Computed values

* MnF (space group I4/mmm, no. 139): r2SCAN+U average volume per atom 18 Å3/atom
* La<sub>3</sub>BiO<sub>4</sub>Cl<sub>4</sub> (space group P4mm, no. 99): r2SCAN+D3 average volume per atom 19 Å3/atom
* CsK<sub>2</sub>Cu<sub>2</sub>Cl<sub>7</sub> (space group Cmcm, no. 63): r2SCAN+rVV10 average volume per atom 25 Å3/atom
* Mn<sub>2</sub>Si<sub>2</sub>O<sub>7</sub> (space group C2/m, no. 12): r2SCAN+U+rVV10 average volume per atom 11 Å3/atom
* WCoB (space group P-62m, no. 189): r2SCAN+rVV10 average volume per atom 10 Å3/atom [expt.: WCoB (Pnma): volume 10.20 Å³/atom (diffraction)]
* SnBr2 (space group C2221): r2SCAN+rVV10 average volume per atom 34 Å3/atom
* KNa<sub>5</sub>Nb<sub>2</sub>O<sub>8</sub> (space group Pm, no. 6): DFT (r2SCAN) average volume per atom 17 Å3/atom
* LiPd (space group P-6m2, no. 187): DFT (r2SCAN) average volume per atom 14 Å3/atom [expt.: volume 13.70 Å³/atom (diffraction)]
* RbMoRe2As3 (space group P21/m): r2SCAN+rVV10 average volume per atom 24 Å3/atom
* Cs<sub>2</sub>KRhCl<sub>6</sub> (space group Fm-3m, no. 225): DFT (PBE) average volume per atom 31 Å3/atom
* ZrAu<sub>3</sub> (space group Pmmn, no. 59): DFT (r2SCAN) average volume per atom 18 Å3/atom
* Ce<sub>2</sub>IrPt<sub>4</sub>Si<sub>3</sub> (space group Ibam, no. 72): DFT (r2SCAN) average volume per atom 18 Å3/atom